Simulation summary

1. Cr<sub>2</sub>Rh<sub>3</sub>Zn (space group P4/mmm): DFT-PBEsol net magnetic moment 0.87 μB per atom
2. CoNi<sub>3</sub> (space group R-3m): DFT-PBEsol elastic constant C12 158.5 GPa, elastic constant C13 123.3 GPa, elastic constant C33 450.3 GPa, elastic constant C44 98.19 GPa, largest spin moment on one atom 1.688 μB, Poisson's ratio (Hill average) 0.288 [experiment: CoNi3 (alloy, Fm-3m): ordered moment = 1.9 μB (for Co, neutron diffuse scattering)]
3. Ta3Sn (space group Pm-3n), Lu substituting for Sn, 1 in 8: DFT (LDA) density of states within about 0.4 eV of the Fermi level 0.957 states/eV per atom
4. Sb<sub>2</sub>Te<sub>5</sub> (space group C2/m), free-standing 2D crystal, 2 layers thick: MS-PBEl ionization potential 4.95 eV
5. HfZrMoZn(110) (space group P4mm), thickness t = 4.8 Å: r2SCAN-L density of states within about 0.2 eV of the Fermi level 0.916 states/eV per atom
6. CaB<sub>2</sub>H<sub>8</sub> (space group P4<sub>2</sub>/m): DFT-HSE06 calculated widest gap near the Fermi level 6.577 eV, calculated gap between filled and empty levels 6.577 eV
7. FePt<sub>6</sub>Cu (space group Fm-3m), neutral vacancy on the iron sublattice, calculated in a cell of 32 atoms: DFT-r2SCAN (remark: not the ground state; doubtful) net spin moment of the cell 12.47 μB
8. Si(010) (space group P2<sub>1</sub>/m), 9.6 Å slab, dangling bonds saturated with H: N12-SX calculated smallest direct gap 2.487 eV [experiment: bulk Si (phase not stated): smallest direct gap = 3.4 eV (4.2 K, at the Γ point)]
9. Nb<sub>4</sub>GaC<sub>3</sub> (space group P6<sub>3</sub>/mmc), phosphorus incorporated on the carbon sublattice (site 1 of 2), dopant: P, 16.7%: GAM density of states within about 0.4 eV of the Fermi level 0.409 states/eV per atom
10. ReO3 (space group P6/mmm), (10-10) surface, 6.2 Å film: HSE12s+SOC calculated band gap 0.00 eV [experiment: bulk ReO3 (Pm-3m): band gap = 0 eV (a metal, no gap)]
11. HfZrAg(110) (space group P4/mmm), thickness t = 6.8 Å: MS0 work function 3.67 eV
12. La2RuPt3As4 (space group P-4m2), neutral As vacancy (site 3 of 3), 30-atom cell: DFT-r2SCAN density of states within about 0.4 eV of the Fermi level 0.511 states/eV per atom
13. Ta<sub>5</sub>Rh<sub>4</sub>Pd(101) (space group P4/mmm), thickness t = 11.2 Å: DFT-HSE06 density of states within about 0.2 eV of the Fermi level 0.611 states/eV per atom
14. YZrZn<sub>2</sub>(110) (space group P4/mmm), thickness t = 4.8 Å: MACE-MPA-0 (machine-learned potential) surface energy 1.16 J/m²
15. ZnCdAs<sub>4</sub> (space group F222): DFT-PBEsol calculated band gap 0.35 eV
16. GaAl3Sb4 (space group Cc), Zn substituting for Al (site 1 of 3), 1 in 12: r2SCAN+SOC (remark: doubtful: it includes the strain energy of another functional's geometry) substitution energy 0.65 eV